Calculated properties

1. triclinic Ag4In4Se5S3 (P1), ε_biax = +2% in the (001) plane: HSE06 calculated smallest direct gap 1.262 eV, energy relative to the unstrained cell 4.715 meV/atom, mean in-plane stress, positive in tension 1.430 GPa
2. HfO2 (Pa-3), on the lattice of PtO2: GW (G₀W₀@PBEsol) calculated smallest direct gap 6.568 eV, median energy of the optical transitions 11.74 eV [experimental value: unstrained HfO2 (monoclinic, P21/c): smallest direct gap = 5.61 eV (powder, 300 K, diffuse reflectance)]
3. trigonal Cd7BeS6Se2 (P3m1), ε_biax = +2% in the (11-20) plane: HSE06 calculated smallest direct gap 1.451 eV, energy relative to the unstrained cell 4.932 meV/atom, mean in-plane stress, positive in tension 1.721 GPa
4. tetragonal LiLa2AgO2Se2 (P-4m2): HSE06 calculated smallest direct gap 3.011 eV